Pt2Si in P63/mmc, at 6 GPa
functional: PET-MAD-S 1.6 (machine-learned potential)
remark: doubtful: it relaxed to a cell whose proportions differ from the given one's by over 8%
volume: 14.2 Å³ per atom
measured: Pt2Si (I4/mmm) at ambient pressure: volume 15.49 Å³/atom (diffraction)

MoReS4 in P-6m2
functional: DFT (PBEsol)
density of states within about 0.2 eV of the Fermi level: 0.553 states/eV per atom

PAsO4 in Pnma, biaxially strained by -1% in the (100) plane
functional: GLLB-SC
calculated band gap: 7.73 eV

GeSi5 in P3m1, +2.25% (0001) biaxial strain, out-of-plane dimension fixed
functional: PET-OMat-S (machine-learned potential)
remark: without LO-TO splitting
highest zone-center phonon frequency: 479 cm⁻¹

TiWNi2 in P4/mmm
functional: WC
remark: doubtful
largest spin moment on one atom: 0.010 μB

ZrO2 in P42/nmc, at 7.5 GPa
functional: rigid-ion Morse (force field)
remark: doubtful: this method may have relaxed the cell to another structure than the given one; without LO-TO splitting
highest zone-center phonon frequency: 740 cm⁻¹
measured: ZrO2 (tetragonal, P42/nmc) at ambient pressure: highest zone-centre phonon 648 cm⁻¹ (powder, Raman spectroscopy)

Ti3NiSi4 in Pm, -1.5% [001] uniaxial strain
functional: DFT-LDA
density of states within about 0.2 eV of the Fermi level: 0.470 states/eV per atom
energy relative to the unstrained cell: 0.358 meV/atom
uniaxial stress, positive in tension: -0.657 GPa

SnPbSi2O8 in Imm2
functional: r2SCAN meta-GGA
formation energy: -2.00 eV per atom

rock-salt MnO in Fm-3m
functional: DFT (PBEsol)
remark: not the ground state
mean distance to the nearest neighbour: 2.171 Å
lattice constant a: 4.342 Å
mean distance from the O site to its 6 nearest neighbours: 2.171 Å
measured: a = 4.43 Å (NaCl type, 298 K, neutron diffraction)

h-BN, biaxially strained by +0.5% in the (0001) plane
functional: rev-vdW-DF2
energy relative to the unstrained cell: 1.394 meV/atom
mean in-plane stress, positive in tension: 5.275 GPa

Li2RhIn in F-43m, at the lattice parameters of Li2AgIn
functional: DFT (PBE)
density of states within about 0.2 eV of the Fermi level: 0.421 states/eV per atom
mean Fermi velocity: 6.578 10⁵ m/s

ordered Sn0.3125Ge0.6875 in Pm, biaxially strained by -0.8% in the (001) plane
functional: r2SCAN meta-GGA
lattice constant a: 7.241 Å
lattice constant b: 4.180 Å
lattice constant c: 13.87 Å
density: 5.508 g/cm³
mean distance to the nearest neighbour: 2.514 Å
shortest distance from Ge to its first shell of neighbours: 2.428 Å

ordered W0.5Mo0.5O2 in P-6m2, +1% [1-100] uniaxial strain
functional: PBE+D3(BJ)
volume: 11.5 Å³ per atom

B2 RuGa in Pm-3m
functional: LAK
density of states within about 0.2 eV of the Fermi level: 0.897 states/eV per atom
mean Fermi velocity: 4.784 10⁵ m/s

VCoSi in F-43m, biaxially strained by +2% in the (001) plane
functional: HSEsol
calculated smallest direct gap: 1.709 eV

Ge2ZrTiO6 in R3m, -1.2% [0001] uniaxial strain
functional: DFT (PBE)
energy relative to the unstrained cell: 0.751 meV/atom
uniaxial stress, positive in tension: -1.234 GPa

ordered Ta0.25Nb0.75W in Cmmm
functional: r2SCAN meta-GGA
lattice constant a: 3.218 Å
lattice constant b: 4.571 Å
lattice constant c: 18.32 Å
density: 14.72 g/cm³
mean distance to the nearest neighbour: 2.751 Å
shortest distance from Ta to its first shell of neighbours: 2.795 Å

W2MoS5Se, sheet
functional: DFT-LDA
remark: doubtful
electron affinity: 4.41 eV

W3Ag in P2/m
functional: DFT (PBE)
shortest distance from W to its first shell of neighbours: 2.597 Å
longest distance from W to its first shell of neighbours: 3.369 Å

ScHfMo2Ga2 in Amm2, -1.5% uniaxial strain along [010]
functional: DFT (PBEsol)
energy relative to the unstrained cell: 2.194 meV/atom
uniaxial stress, positive in tension: -2.631 GPa

CaVF7 in P2_1/m
functional: PBE+U
lattice constant a: 5.213 Å
lattice constant b: 6.120 Å
lattice constant c: 7.628 Å
β of the conventional cell: 106.9 °

CsAgF3 perovskite, +2.25% [110] uniaxial strain
functional: DFT-LDA
volume: 16.4 Å³ per atom
measured: unstrained CsAgF3 (I4/mcm): volume 17.94 Å³/atom (diffraction)

In5AlN6 in P-4m2, biaxially strained by +1.5% in the (001) plane
functional: GFN1-xTB (tight binding)
volume: 16.6 Å³ per atom

CoNiSi4 in P4/mmm, biaxially strained by +0.5% in the (001) plane
functional: SevenNet-0 (machine-learned potential)
volume: 13.1 Å³ per atom

MnNiBr4 in P4/nbm
functional: vdW-DF2
net magnetic moment: 0.50 μB per atom

BiSbSeTe2, sheet, -3% uniaxial strain along a shortest lattice vector
functional: HSE06@PBE
calculated smallest direct gap: 1.380 eV

Cd6S3SeTe2 in P3m1
functional: HSEsol
calculated smallest direct gap: 0.810 eV

CaFe2O4 in Cmcm, -2% [001] uniaxial strain
functional: SevenNet-0 (machine-learned potential)
energy relative to the unstrained cell: 2.670 meV/atom
uniaxial stress, positive in tension: -3.885 GPa

ordered Cd0.5Zn0.5Br2, two-dimensional (2D) nanosheet, at the lattice parameters of CdZnCl4
functional: HSE06 hybrid DFT
ionization potential: 7.66 eV

MgW in Cmmm, -3% biaxial strain in the (010) plane
functional: DFT (PBE)
volume: 16.3 Å³ per atom
measured: unstrained MgW (P2/c): volume 32.58 Å³/atom (diffraction)

InAlB2Sb4 in Cm, biaxially strained by -1% in the (001) plane
functional: PET-OMAD-S (machine-learned potential)
energy relative to the unstrained cell: 1.724 meV/atom
mean in-plane stress, positive in tension: -1.175 GPa

WMo2 in Fmmm, +1% [010] uniaxial strain
functional: EAM (force field)
volume: 15.8 Å³ per atom